The Si_Ge defect in Ca3Ga3Ge2Pd in P31m (1 in every 6 substituted) was studied in HSE06, where its N(E) within ~0.4 eV of E_F equals 0.285 states/eV per atom. Within MS0, the Ga_Si defect in C3Si2Ti in Imm2 (1 in every 10 substituted) (remark: doubtful: the cell isn't fully relaxed) is found to have a substitution energy E_sub of 2.53 eV. A (110)-oriented surface of AlAu5Zn4 in P4/mmm (8.9 Å slab) was studied in WC, where its work function φ equals 4.54 eV. Within HSE06, C7Si5Ti2 in R3m is found to have a theoretical largest spacing between adjacent energy levels near the Fermi level of 1.737 eV and a theoretical gap between the highest occupied and lowest unoccupied levels of 1.737 eV. HfPtPdCu in I-4m2 was studied in r²SCAN+SOC, where its volume equals 15.3 Å³ per atom. A (010)-oriented surface of Al3GaN2P2 in Cm (5.2 Å slab) was studied in LDA, where its ionization energy equals 5.47 eV. CrSbS3 (chromium antimony trisulfide) in Pnma was studied in r²SCAN+rVV10, where its largest atomic spin magnetic moment equals 2.877 μ_B. Measurements on it find an ordered moment of 2.37 μB (for Cr, neutron powder diffraction). Within AK13, GeSSeSn in Pc is found to have a theoretical bandgap energy of 1.43 eV. A (10-11)-oriented surface of Al2LaY4 in R-3m (9.0 Å slab) was studied in r2SCAN, where its average nearest-neighbour interatomic distance equals 2.947 Å, its slab thickness d between the centres of the outermost atoms equals 7.491 Å and its separation of the closest pair of atoms equals 2.648 Å. GaN5Sc3Y in Imm2 was studied in GW (G₀W₀@r²SCAN), where its theoretical bandgap energy equals 1.35 eV. Within HSE06, a (100)-oriented surface of As4BeSn2Zn in I-4 (5.7 Å slab) is found to have a theoretical direct band gap of 1.334 eV. The (110) surface of Ta3MoSi2 in Fmm2 (6.5 Å film) was studied in LDA (remark: doubtful: it includes the strain energy of another functional's geometry), where its surface energy per unit area equals 2.84 J m-2.